Computed values

Ti4ZnSiC2 [P-6m2], neutral vacant Ti site (Va_Ti) (site 2 of 2), 32 atoms per supercell
functional: GGA-PBE
mean outward NN displacement Δr around the defect: 0.076 angstrom
maximum atomic displacement in the host lattice: 0.111 angstrom

β-cesium chloride
functional: GGA-PBEsol
V/N: 40.9 Å^3/atom
measured: volume = 43.24 Å³/atom (diffraction)

(10-10)-oriented alpha-gallium(III) nitride surface, 5.5 Å thin film
functional: GGA-PBE
ionization potential (IP): 5.77 eV
measured: GaN (P63mc): ionisation energy = 7.5 eV (p-type; sum of electron affinity and band gap)

Mo4S7Se [P3m1]
functional: r²SCAN
computed largest gap near EF: 0.723 eV
computed HOMO-LUMO energy gap ΔEHL: 0.723 eV

EuS [Fm-3m]
functional: GGA-PBEsol
V/N: 23.3 Å^3/atom
measured: volume = 26.58 Å³/atom (diffraction)

NiZnSn2, (10-10) surface slab, ~7 Å thick, outermost Sn replaced by In
functional: MS2
remark: doubtful
DOS near EF (about ±0.2 eV): 0.526 states/eV per atom

NbWSe3Te [Pm], substitutional P on the Se site (P_Se) (site 4 of 6), 16.7% P substitution
functional: PBE+D3(BJ)
DOS near EF (about ±0.4 eV): 0.420 states/eV per atom

cubic aluminium fluoride, neutral vacant Al site (Va_Al), 32 atoms per supercell
functional: PBEsol+D3(BJ)
computed largest gap near EF: 7.243 eV
computed HOMO-LUMO energy gap ΔEHL: 0.176 eV
measured: undoped AlF3 (R-3c): band gap = 11.0 eV (approximate value)

TiMoSeTe3 [P3m1], neutral Mo-on-Ti antisite (Mo_Ti), 24 atoms per supercell
functional: rev-vdW-DF2
total spin magnetic moment of the cell: 1.985 μB
largest local spin magnetic moment μ_spin: 0.822 μB

SnGeSe4 [P2/m], substitutional P on the Se site (P_Se) (next to 2 Ge and 1 Sn), 1 out of 16
functional: LDA
remark: doubtful: it relaxed to a cell whose proportions differ from the given one's by over 8%
DOS near EF (about ±0.4 eV): 0.364 states/eV per atom

Cu2CdSnTeS3 [Cm]
functional: PET-OMAD-S (machine-learned potential)
V/N: 22.6 Å^3/atom

rhombohedral bismuth(III) selenide, 2D form, 2-layer-thick film
functional: LDA (VWN)
computed minimum vertical band gap: 0.463 eV
measured: Bi2Se3 (tetradymite-type, 2 quintuple layers, R-3m): optical gap = 0.8 eV (few layers, film, 2 layers, optical absorption)